Simulation summary

Calculations on BaCaBiAsO6 (space group R3, #146) with r²SCAN yield a minimum optical phonon frequency ω_min at the Γ point (imaginary modes negative) of 121.8 cm^-1, an average ε_∞ of 5.052, a n_avg (long-wavelength limit, mean over directions) of 2.248 and a birefringence (n_e − n_o) of -0.095. Calculations on KGdTe2 (potassium gadolinium telluride) (space group R-3m, #166) with r²SCAN yield a minimum optical phonon frequency ω_min at the Γ point (imaginary modes negative) of 87.70 cm^-1. Calculations on Mg3RhCu2 (space group P-3m1) with PET-OMat-S (machine-learned potential) yield a minimum optical phonon frequency ω_min at the Γ point (imaginary modes negative) of 88.00 cm^-1. With r²SCAN, we obtain for HfZrGe2O8 (space group I-4m2, #119) (+1.5% biaxial strain in the (100) plane) a minimum optical phonon frequency ω_min at the Γ point (imaginary modes negative) of 129.3 cm^-1, an average ε_∞ of 4.114 and a n_avg (long-wavelength limit, mean over directions) of 2.028. With r²SCAN, we obtain for SnPb3C2Ge2 (space group Pmm2) (+1.6% biaxial strain in the (001) plane, other dimensions held) a minimum optical phonon frequency ω_min at the Γ point (imaginary modes negative) of 32.84 cm^-1. With GGA-PBEsol, we obtain for MgSe (magnesium selenide) (space group R3m, #160) (+0.8% uniaxial strain along [1-100]) a minimum optical phonon frequency ω_min at the Γ point (imaginary modes negative) of 47.50 cm^-1, an orientation-averaged phonon thermal conductivity at 300 K of 13.41 W/mK, a phonon thermal conductivity perpendicular to the c-axis at 300 K of 13.83 W/mK, a lattice thermal conductivity κ_L along c at 300 K of 12.57 W/mK and an average κ_L at 300 K (isotopically pure) of 14.27 W/mK. With PET-OMat-S (machine-learned potential), we obtain for Ti3Te2Se (space group R32, #155) (on the lattice of Zr3Te2Se) a minimum optical phonon frequency ω_min at the Γ point (imaginary modes negative) of 80.15 cm^-1. With HSE, we obtain for the Sc-Zr-Ru-Fe compound ScZrRuFe (space group F-43m, #216) (-2.25% biaxial strain in the (001) plane) a minimum optical phonon frequency ω_min at the Γ point (imaginary modes negative) of 205.6 cm^-1. Calculations on Na2MgSnSe4 (sodium magnesium tin selenide) (space group I-4, #82) with r²SCAN yield a minimum optical phonon frequency ω_min at the Γ point (imaginary modes negative) of 55.85 cm^-1, an average ε_∞ of 4.453, a n_avg (long-wavelength limit, mean over directions) of 2.110 and a birefringence (n_e − n_o) of 0.022. With GGA-PBEsol, we obtain for CoSi (space group Pnma) (+1% uniaxial strain along [010], other dimensions held) a minimum optical phonon frequency ω_min at the Γ point (imaginary modes negative) of 144.0 cm^-1. With GGA-PBEsol, we obtain for Mg4ZnSe5 (magnesium zinc selenide) (space group R3m, #160) (at 3 GPa) a minimum optical phonon frequency ω_min at the Γ point (imaginary modes negative) of 27.22 cm^-1, an average ε_∞ of 5.234, a n_avg (long-wavelength limit, mean over directions) of 2.288 and a birefringence (n_e − n_o) of -0.038. Calculations on CaCo2Si2 (calcium cobalt silicide) (space group I4/mmm, #139) (+2.4% biaxial strain in the (001) plane) with HSE yield a minimum optical phonon frequency ω_min at the Γ point (imaginary modes negative) of 205.3 cm^-1. With r2SCAN+D3(BJ), we obtain for Cs3KRb2Au3Cl3 (space group Cm, #8) a minimum optical phonon frequency ω_min at the Γ point (imaginary modes negative) of 28.63 cm^-1, an average ε_∞ of 3.037 and a n_avg (long-wavelength limit, mean over directions) of 1.743. Calculations on ScHfIrCu (space group F-43m) with GGA-PBEsol yield a minimum optical phonon frequency ω_min at the Γ point (imaginary modes negative) of 89.58 cm^-1, an electron-phonon coupling parameter of 0.567 and an electron mean free path at 300 K of 3.216 nm. Calculations on NbPdGe (niobium palladium germanide) (space group I4mm, #107) with SevenNet-l3i5 (machine-learned potential) (remark: doubtful: it relaxed to a cell whose proportions differ from the given one's by over 8%) yield a minimum optical phonon frequency ω_min at the Γ point (imaginary modes negative) of 119.9 cm^-1. With r²SCAN, we obtain for Mn5S4Se (space group Cm) (remark: not the ground state) a minimum optical phonon frequency ω_min at the Γ point (imaginary modes negative) of 57.48 cm^-1. With optB88-vdW, we obtain for SrGe2Se3 (space group P-3m1, #164) a minimum optical phonon frequency ω_min at the Γ point (imaginary modes negative) of -60.66 cm^-1. Calculations on CrSe2 (chromium selenide) (space group Pa-3, #205) with GGA-PBEsol yield a minimum optical phonon frequency ω_min at the Γ point (imaginary modes negative) of 92.96 cm^-1. With GGA-PBEsol, we obtain for the Nb-In compound Nb5In (space group P4/mmm, #123) a minimum optical phonon frequency ω_min at the Γ point (imaginary modes negative) of 88.47 cm^-1. Calculations on In4N2PAs (space group Pm) (+6.75% shear strain between [010] and [001]) with r²SCAN yield a minimum optical phonon frequency ω_min at the Γ point (imaginary modes negative) of 44.57 cm^-1. Calculations on SnHg3Se2Te2 (space group Fmm2, #42) (on the lattice of SnPb3Se2Te2) with MACE-MPA-0 (machine-learned potential) yield a minimum optical phonon frequency ω_min at the Γ point (imaginary modes negative) of -62.85 cm^-1. With r²SCAN, we obtain for akimotoite (MgSiO3) (space group R-3, #148) (-1.5% uniaxial strain along [1-100]) a minimum optical phonon frequency ω_min at the Γ point (imaginary modes negative) of 291.3 cm^-1, an average ε_∞ of 2.989 and a n_avg (long-wavelength limit, mean over directions) of 1.729. In the lab, unstrained MgSiO3 (Pbca) shows an electronic permittivity of 2.66 (along c, 60 K, polarised infrared reflectance). In the lab, unstrained MgSiO3 (enstatite (orthorhombic)) shows a refractive index of 1.65 (at 589 nm, single value). With rVV10, we obtain for IBr3 (space group P-1, #2) a minimum optical phonon frequency ω_min at the Γ point (imaginary modes negative) of 37.81 cm^-1. Calculations on Zn4SSe3 (space group Cm) (-1% biaxial strain in the (001) plane) with GGA-PBEsol yield a minimum optical phonon frequency ω_min at the Γ point (imaginary modes negative) of 53.28 cm^-1, an average ε_∞ of 7.076 and a n_avg (long-wavelength limit, mean over directions) of 2.660.